Relaxed structures from a DFT study of interstitial Pt in Sb2S3 (Pnma)

They can include metastable forms and reference structures, such as a clean host or a free molecule. Learned potentials proposed many of the starting structures, and made any amorphous part.

A periodic cell (PtS36Sb24, charge +3, atomic moments summing to 0.8 μB), relaxed in r2SCAN+rVV10 with forces of up to 0.17 eV/Å left:
61
Lattice="0 0 -11.2231 0 -11.4668 0 -11.522 0 0" pbc="T T T"
Sb -7.776 -10.296 -11.198
Sb -9.726 -6.952 -10.557
Sb -2.063 -7.035 -10.393
Sb -5.861 -6.944 -10.374
S -9.628 -1.452 -10.125
S -2.002 -1.462 -10.136
S -5.461 -1.264 -10.145
Pt -3.893 -10.964 -9.656
S -9.652 -9.277 -9.568
S -2.08 -9.374 -9.325
S -5.818 -9.23 -9.327
Sb -0.007 -2.533 -8.851
S -0.105 -6.393 -8.765
Sb -3.814 -2.701 -8.824
S -7.758 -6.287 -8.74
Sb -7.721 -2.429 -8.708
S -3.9 -6.228 -8.648
S -3.824 -0.539 -7.45
S -0.013 -0.488 -7.376
S -7.613 -0.38 -7.344
Sb -3.875 -8.258 -7.159
Sb -11.494 -8.333 -7.101
Sb -7.733 -8.269 -7.15
S -9.481 -3.327 -6.8
S -5.732 -3.402 -6.583
S -1.909 -3.408 -6.606
S -5.829 -7.156 -5.888
S -1.862 -7.174 -5.9
S -9.627 -7.111 -5.921
Sb -9.581 -1.097 -5.679
Sb -1.806 -1.166 -5.564
Sb -5.799 -1.169 -5.511
Sb -3.809 -4.516 -4.88
Sb -11.496 -4.558 -4.766
Sb -7.652 -4.549 -4.824
S -3.923 -9.925 -4.664
S -7.798 -10.003 -4.579
S -0.022 -10.013 -4.591
S -11.463 -2.218 -3.934
S -7.664 -2.24 -3.898
S -3.815 -2.295 -3.831
Sb -5.862 -8.784 -3.486
Sb -1.959 -8.775 -3.525
Sb -9.661 -8.902 -3.254
S -5.765 -5.207 -3.132
S -1.84 -5.195 -3.115
S -9.575 -5.146 -3.074
S -5.851 -11.022 -2.048
S -1.915 -11.008 -2.042
S -9.644 -10.965 -1.759
Sb -5.699 -3.213 -1.602
Sb -1.872 -3.203 -1.513
Sb -9.549 -3.179 -1.426
S -3.896 -7.952 -1.216
S -7.7 -8.057 -0.987
S -0.108 -8.088 -0.965
Sb -3.894 -10.298 -0.856
S -3.779 -4.356 -0.349
S -7.594 -4.273 -0.266
S -11.466 -4.328 -0.244
Sb -0.001 -10.359 -0.016
